First-principles data

Sr$_{2}$GeS$_{8}$O$_{28}$ (P2$_{1}$/c) by r²SCAN → pressure derivative of the band gap 40.7 meV/GPa, computed derivative of the band gap with respect to ln V -0.96 eV, computed direct-gap volume deformation potential a$_{V}$ -0.96 eV, bulk modulus B 23.5 GPa
C$_{18}$H$_{16}$CoN$_{14}$O$_{2}$ (P-1) by r2SCAN+rVV10 → cell volume per atom 9.7 Å3/atom
CsIn(HPO$_{4}$)$_{2}$ (P-1) by r²SCAN → ΔE(VB1–VB2) 0.00 eV
Nb2RhS6 (C2/m) by r2SCAN+rVV10 → shear modulus of elasticity 30.2 GPa, Young's modulus (Y) 75.3 GPa, Poisson ratio 0.24, mass density 4.63 g cm⁻³, bulk modulus B 35.6 GPa, universal anisotropic index 4.4
KRa$_{2}$Ni$_{2}$F$_{9}$ (R3m) by r2SCAN+U → Ni spin moment magnitude (with SOC) 1.72 Bohr magnetons
BaZnSi (P6$_{3}$/mmc) by r²SCAN → modulus of the zinc nuclear quadrupole coupling e²Qq/h 33.6 MHz, highest-frequency Zn NQR line 10.1 MHz, silicon electric field gradient (V$_{zz}$) -1.18 ×10²¹ V/m², quadrupole asymmetry parameter for silicon 0.00
D022 TaPd3 (I4/mmm) by r²SCAN → Ta 5d orbital occupancy per atom 3.7, centroid of the occupied Ta 5d PDOS (E$_{F}$ = 0) -3.26 eV, Pd 4d orbital occupancy per atom 9.2, centroid of the occupied Pd 4d PDOS (E$_{F}$ = 0) -3.63 eV
PdTeS (P3m1) by r2SCAN+rVV10 → σ$_{abs}$/V for a small spherical nanoparticle in water at λ = 400–700 nm 12 μm²/μm³, σ$_{abs}$/V for a small spherical nanoparticle in water at λ = 700–1350 nm 3.2 μm²/μm³
GdAgZnP$_{2}$ (P3m1) by r²SCAN → basal-plane hole effective mass 0.27 m0, effective hole mass along the crystallographic c axis 0.68 m0
NH$_{4}$PH$_{2}$Se$_{2}$ (Cmme) by HSE → computed min. direct gap 2.92 eV, computed E$_{g}$ (with SOC) 2.83 eV
CeNiP2 (I-4m2) by r²SCAN → σ$_{abs}$/V for a small spherical nanoparticle in water at λ = 400–700 nm 15 μm²/μm³, σ$_{abs}$/V for a small spherical nanoparticle in water at λ = 700–1350 nm 3.8 μm²/μm³
Fe$_{3}$Ni$_{2}$ (R-3m) by r²SCAN → ε$_{1}$ at 633 nm -6.2, imaginary permittivity ε″ at 633 nm 20
C$_{19}$H$_{14}$N$_{2}$O$_{4}$ (P-1) by r2SCAN+rVV10 → C 2p orbital occupancy per atom 2.6, barycentre of the filled part of the C 2p band referenced to the valence band edge E$_{v}$ -5.68 eV, H 1s orbital occupancy per atom 0.6, barycentre of the filled part of the H 1s band referenced to the valence band edge E$_{v}$ -6.73 eV, O 2p orbital occupancy per atom 4.4, barycentre of the filled part of the O 2p band referenced to the valence band edge E$_{v}$ -4.64 eV
SrCu$_{2}$ (P6/mmm) by r²SCAN → Drude plasma energy ħΩ_p 5.26 eV, root-mean-square Fermi velocity 8.02 ×10⁵ m/s, resistivity–mean free path product (ρλ) 14.7 ×10⁻¹⁶ Ω m², lowest Drude plasma frequency 4.31 eV, largest intraband plasma frequency 5.68 eV, best-axis ρλ 12.8 ×10⁻¹⁶ Ω m²
Sr$_{2}$Zn$_{5}$Ga$_{3}$ (P-4m2) by r²SCAN → g(E$_{F}$) 0.43 per eV per atom
La$_{3}$GeSe$_{2}$ (Immm) by r2SCAN+rVV10 → computed bandgap energy 0.00 eV
HSeF (P1) by HSE → computed bandgap energy 0.00 eV
CeCd$_{3}$ (Fm-3m) by r²SCAN → σ$_{abs}$/V for a small spherical nanoparticle in water at λ = 400–700 nm 16 μm²/μm³, σ$_{abs}$/V for a small spherical nanoparticle in water at λ = 700–1350 nm 5.2 μm²/μm³
TaVRh$_{2}$ (P4/mmm) by r²SCAN → mean Bader atomic volume of tantalum 14.0 Å³, mean Bader atomic volume of vanadium 9.5 Å³, mean Bader atomic volume of rhodium 17.4 Å³
Sc3NiAu2Zn3 (P-62m) by r²SCAN → spectral width of the indefinite-permittivity range 0.00 eV, mean imaginary part of the interband dielectric function from 800 to 2500 nm 37
Mg$_{6}$Sb$_{5}$ (R-3c) by r2SCAN+rVV10 (remark: metallic, and in good metals electrons carry most of the heat) → bulk modulus divided by modulus of rigidity 8.00, longitudinal wave speed c$_{L}$ 3.58 km s⁻¹, shear sound velocity 1.17 km s⁻¹, v$_{m}$ 1.33 km s⁻¹, T$_{Debye}$ 130 K, minimum lattice thermal conductivity 0.36 W/mK
cubic perovskite TlMnCl3 (Pm-3m) by r2SCAN+U+rVV10 → average spin moment m$_{s}$ per Mn site including the moments it induces 5 Bohr magnetons
Rb3CdMn2Cl9 (P-3m1) by r2SCAN+U+rVV10 → E$_{hull}$ 7 meV/atom, mass density 3.37 g cm⁻³
Y$_{2}$HfZn$_{6}$ (P6/mmm) by r²SCAN → logarithmic derivative of the magnetic moment with respect to volume -1.08, bulk modulus B 85.4 GPa
SrTiIrO6 (P312) by HSE → computed min. direct gap 2.13 eV
Sr$_{2}$Fe$_{2}$O$_{5}$ (Pbam) by r2SCAN+U → computed bandgap energy 2.75 eV [observed: Sr2Fe2O5 (Ima2): band gap 2.0 eV (film, optical transmission edge)]
BaMnCuAs$_{2}$ (I-4m2) by r²SCAN (remark: metallic, and in good metals electrons carry most of the heat) → electronic thermal conductivity at 300 K from the Wiedemann–Franz law (PBEsol) 17 W/mK, bulk modulus divided by modulus of rigidity 1.91, longitudinal wave speed c$_{L}$ 4.02 km s⁻¹, shear sound velocity 2.23 km s⁻¹, v$_{m}$ 2.48 km s⁻¹, T$_{Debye}$ 263 K, minimum lattice thermal conductivity 0.60 W/mK
TiW2Cr (F-43m) by r²SCAN → unscreened intraband plasma energy 5.26 eV, position of the lowest plasmon resonance 10.60 eV, opaque-surface solar absorptance α$_{sol}$ 38 %, daylight transmission at 10 nm thickness 16 %, mean imaginary part of the interband dielectric function from 800 to 2500 nm 40
double perovskite Sm$_{2}$NiMnO$_{6}$ by r2SCAN+U → bulk elastic modulus 186 GPa
Bi$_{6}$UO$_{12}$ (R-3) by r2SCAN shifted to the HSE06 gap → n(0) 2.24, high-frequency dielectric constant ε$_{∞}$ 5.01, n at 589 nm 2.31, birefringence Δn at long wavelengths 0.028, double refraction for 589 nm light 0.031, Abbe value 24
C6H6AgN3O4 (P21/c) by r2SCAN+rVV10 → m$_{h}$* (DOS) 6.1 m0, N$_{v}$ at 300 K 3.8e+20 cm⁻³, ΔE(VB1–VB2) 0.00 eV
K$_{2}$CeYSe$_{4}$ (P2/m) by r2SCAN+rVV10 → DOS effective mass m$_{d}$* of the conduction band 1.3 m0, N$_{C}$ (300 K) 3.9e+19 cm⁻³, energy separation to the next conduction band of the same spin 0.00 eV, opposite-spin CB edge relative to the overall CB minimum 0.08 eV, m$_{h}$* (DOS) 16 m0, N$_{v}$ at 300 K 1.5e+21 cm⁻³